First-principles data

1. MnFePd6 (P4/mmm), on the lattice of MnFeNi6: PBE DOS within ~0.2 eV of EF 0.683 states/eV per atom, spin polarization near the Fermi level -8.29 %, maximum site-projected spin moment 3.403 Bohr magnetons
2. Au2PdInSn4 (P2/m), +0.75% biaxial strain in the (001) plane: r2SCAN DOS within ~0.2 eV of EF 0.405 states/eV per atom, energy difference ΔE with respect to the unstrained lattice 0.554 meV atom⁻¹, mean in-plane stress σ∥ (positive = tensile) 0.603 GPa
3. Fe4Ni (Fmmm): LDA DOS within ~0.2 eV of EF 1.097 states/eV per atom, spin polarization near the Fermi level 11.28 %, maximum site-projected spin moment 2.279 Bohr magnetons
4. ordered Hf0.25Zr0.5Ti0.25N (C2/m), +2% uniaxial strain along [001], other dimensions held: SCAN DOS within ~0.2 eV of EF 0.371 states/eV per atom
5. L12 TaIr3 (Pm-3m), +0.75% biaxial strain in the (001) plane: SCAN DOS within ~0.2 eV of EF 0.306 states/eV per atom, average vF 6.798 10⁵ m/s, energy difference ΔE with respect to the unstrained lattice 3.587 meV atom⁻¹, mean in-plane stress σ∥ (positive = tensile) 5.044 GPa
6. AlSb (P4/nmm): r2SCAN (remark: doubtful) DOS within ~0.2 eV of EF 0.531 states/eV per atom, average vF 8.692 10⁵ m/s
7. ScHg2SbO6 (Fm-3m), on the lattice of ScCd2SbO6: r2SCAN (remark: doubtful) DOS within ~0.2 eV of EF 0.139 states/eV per atom
8. AgCuSnSe3 (Cm), -1.5% uniaxial strain along [100]: PBEsol (remark: doubtful) DOS within ~0.2 eV of EF 0.095 states/eV per atom
9. HfVN2F2 (Pm): PBEsol DOS within ~0.2 eV of EF 0.425 states/eV per atom, spin polarization near the Fermi level 99.92 %, maximum site-projected spin moment 0.765 Bohr magnetons
10. HfPd2Te4Se2 (P3m1), +1.6% biaxial strain in the (0001) plane, other dimensions held: LDA DOS within ~0.2 eV of EF 0.488 states/eV per atom
11. GeSiCSn (P3m1): PBEsol DOS within ~0.2 eV of EF 0.216 states/eV per atom
12. WMo3N4 (C2/m), +1.2% biaxial strain in the (100) plane: PBEsol DOS within ~0.2 eV of EF 0.435 states/eV per atom, energy difference ΔE with respect to the unstrained lattice 6.058 meV atom⁻¹, mean in-plane stress σ∥ (positive = tensile) 8.268 GPa
13. RuCo2PtAl4 (Cmmm): LDA DOS within ~0.2 eV of EF 0.365 states/eV per atom
14. Sr4AuInN2 (Amm2), +3.6% uniaxial strain along [100], other dimensions held: PBE DOS within ~0.2 eV of EF 0.265 states/eV per atom, energy difference ΔE with respect to the unstrained lattice 8.229 meV atom⁻¹, applied uniaxial stress (σ > 0 for tension) 2.774 GPa
15. bcc elemental iron (Im-3m): PBE DOS within ~0.2 eV of EF 0.959 states/eV per atom, average vF 4.005 10⁵ m/s, spin polarization near the Fermi level 47.54 %, G_VRH 87.84 GPa, E_VRH 229.1 GPa, C11 283.1 GPa; vs experimental value: shear modulus 82 GPa (α bcc), Young's modulus 211 GPa (ferrite (bcc), 293 K, dynamic technique), C11 237 GPa (α, single crystal)
16. Mn2CoO3 (P-3m1): r2SCAN DOS within ~0.2 eV of EF 0.719 states/eV per atom, spin polarization near the Fermi level -15.59 %, maximum site-projected spin moment 4.060 Bohr magnetons
17. Ti6BC3 (Amm2): r2SCAN+rVV10+SOC DOS within ~0.2 eV of EF 0.788 states/eV per atom
18. Ni4GeSi3 (Pm), -1.2% biaxial strain in the (001) plane: LDA DOS within ~0.2 eV of EF 0.290 states/eV per atom, energy difference ΔE with respect to the unstrained lattice 3.493 meV atom⁻¹, mean in-plane stress σ∥ (positive = tensile) -3.756 GPa
19. HfWMo2N4 (P2/m), at 8 GPa: revPBE DOS within ~0.2 eV of EF 0.445 states/eV per atom
20. BaTiSb2 (I4/mmm): PBEsol DOS within ~0.2 eV of EF 0.897 states/eV per atom
21. CuIn (R-3m): PBEsol DOS within ~0.2 eV of EF 0.399 states/eV per atom, structural energy difference relative to the P3m1 form -41.84 meV atom⁻¹
22. CSi7 (P3m1), at 3 GPa: LDA DOS within ~0.2 eV of EF 0.106 states/eV per atom
23. HfTiN2 (P-6m2): r2SCAN DOS within ~0.2 eV of EF 0.277 states/eV per atom
24. W2CoGa (Fm-3m): PBE (remark: doubtful) DOS within ~0.2 eV of EF 0.944 states/eV per atom, average vF 3.368 10⁵ m/s, maximum site-projected spin moment 1.089 Bohr magnetons
25. SrCd2Sb2 (P-3m1): PBEsol (remark: doubtful) DOS within ~0.2 eV of EF 0.034 states/eV per atom
26. CoNiAl2 (P4/mmm): LDA DOS within ~0.2 eV of EF 0.547 states/eV per atom, average vF 3.951 10⁵ m/s
27. As (arsenic) (Pm-3m): r2SCAN (remark: doubtful) DOS within ~0.2 eV of EF 0.381 states/eV per atom
28. La2TiCoO6 (Fm-3m), at 4 GPa: TPSS DOS within ~0.2 eV of EF 0.231 states/eV per atom, spin polarization near the Fermi level 99.99 %, maximum site-projected spin moment 0.934 Bohr magnetons; vs experimental value: La2TiCoO6 (P21/c) at ambient pressure: ordered moment 2.88 μB (for Co, 1.5 K, neutron powder diffraction)
29. CoMn (R-3m): WC (remark: doubtful) DOS within ~0.2 eV of EF 1.665 states/eV per atom, maximum site-projected spin moment 0.064 Bohr magnetons
30. W2MoSi6 (Fmmm), +1.6% uniaxial strain along [010], other dimensions held: PBE (remark: doubtful) DOS within ~0.2 eV of EF 0.102 states/eV per atom
31. PdPb2Zn (Pmm2): PBEsol DOS within ~0.2 eV of EF 0.378 states/eV per atom
32. TiWSi4 (Amm2), -3.6% biaxial strain in the (001) plane, other dimensions held: PBEsol DOS within ~0.2 eV of EF 0.530 states/eV per atom, energy difference ΔE with respect to the unstrained lattice 49.20 meV atom⁻¹, mean in-plane stress σ∥ (positive = tensile) -16.84 GPa